Simulation summary

| Compound | Space group | System | Method | Remark | Result | lab value |
|---|---|---|---|---|---|---|
| CrB-type CaSi | Cmcm | (001) surface, 3.9 Å film | GGA-PBE | - | mean distance to the nearest neighbour 2.675 Å; distance between the film's outermost nuclei 2.081 Å; shortest distance between two atoms 2.327 Å | - |
| rutile GeO2 | - | (100) slab, 9.0-Å-thick slab | rigid-ion Morse (force field) | - | surface energy 2.10 J/m² | - |
| diamond cubic Si | No. 227 | (001) slab, 9.6 Å thick hydrogen-passivated film | optB88-vdW | - | calculated band gap 1.59 eV | bulk Si (adamantine, Fd-3m): band gap = 1.12 eV (300 K) |
| cubic EuO | No. 225 | (001) slab, 9.9-Å-thick slab | GGA-PBEsol | - | largest spin moment on one atom 6.519 μB | - |
| CaGaGeH | P3m1 | neutral H interstitial, 36-atom cell, from the pure elements | r²SCAN | - | defect formation energy 1.33 eV | - |
| VBr3 | - | ultrathin sheet | WC | doubtful: it includes the strain energy of another functional's geometry | energy of formation -1.05 eV per atom | - |
| orthorhombic PtSi | No. 62 | (010) slab, 9.0-Å-thick slab | DFT-LDA | - | surface energy 1.79 J/m² | - |
| HfTiTe2Se2 | - | ultrathin sheet | DFT-LDA | - | density of states within about 0.4 eV of the Fermi level 0.338 states/eV per atom | - |
| tetragonal Ge3Si | No. 115 | In_Si center, substitution level 1/8 | optB88-vdW | doubtful: it includes the strain energy of another functional's geometry | substitution energy 0.53 eV | - |
| orthorhombic CdHgS2 | No. 31 | (100) slab, 6.3-Å-thick slab | GGA-PBE | - | electron affinity 4.34 eV | - |
| PbSiGe2 | P3m1 | neutral Si vacancy, 36-atom cell, from the pure elements | GGA-PBEsol | - | defect formation energy -0.17 eV | - |
| monoclinic ZrTiSe4 | No. 10 | Bi_Zr center, biaxial ε∥ = +2.4% on (100), doping level 1/4 | SevenNet-0 (machine-learned potential) | doubtful: it includes the strain energy of another functional's geometry | substitution energy 3.48 eV | - |
| monoclinic Ge2SnSi3N8 | No. 5 | - | GGA-PBEsol | - | density 4.961 g/cm³; mean distance to the nearest neighbour 1.772 Å; lattice constant a 9.480 Å; lattice constant b 6.801 Å; lattice constant c 6.640 Å; β of the conventional cell 134.0 ° | - |
| monoclinic Ti5Pd3Si8 | No. 6 | - | MACE-MPA-0 (machine-learned potential) | - | volume 14.7 Å³ per atom | - |
| orthorhombic RuB2 | - | Mn_Ru center, substitution level 1/8 | GGA-PBEsol | - | substitution energy -0.42 eV | - |
| hexagonal Co3Pd | No. 187 | - | GGA-PBEsol | - | lattice constant a 2.563 Å; lattice constant c 8.145 Å | - |
| beta-Y2Si2O7 | - | - | GGA-PBE | - | lattice constant a 6.917 Å; lattice constant b 9.065 Å; lattice constant c 4.780 Å | a = 6.9, b = 8.98, c = 4.72 Å (on the paper's own axes) |
| Zr5Al2C3 | C2/m | B substituting for C (site 1 of 2), 1 in 9 | GGA-PBEsol | - | density of states within about 0.4 eV of the Fermi level 0.385 states/eV per atom | - |
| C54-TiSi2 | - | Ta_Ti center, substitution level 1/12 | GGA-PBE | - | lattice constant a 4.811 Å; lattice constant b 8.269 Å; lattice constant c 8.568 Å; mean distance from the doped site to its 10 nearest neighbours 2.708 Å; change in volume per atom 0.290 % | - |
| rock-salt LiCl | Fm-3m | (110) surface, 3.6 Å film | MS2 | - | ionization potential 7.27 eV | - |
| orthorhombic Ca2HfZrS6 | No. 26 | - | r²SCAN | - | mean electron mass 0.52 electron masses | - |
| rock-salt SnSb | Fm-3m | - | GGA-PBEsol | doubtful | density of states within about 0.2 eV of the Fermi level 0.458 states/eV per atom | - |
| ε-Au3In | - | (100) slab, 9.4-Å-thick slab | PBEsol+D3(BJ) | doubtful: it includes the strain energy of another functional's geometry | surface energy 1.59 J/m² | - |
| trigonal Sn2CGe | No. 156 | (11-20) slab, 3.9-Å-thick slab | DFT-LDA | - | surface energy 0.61 J/m² | - |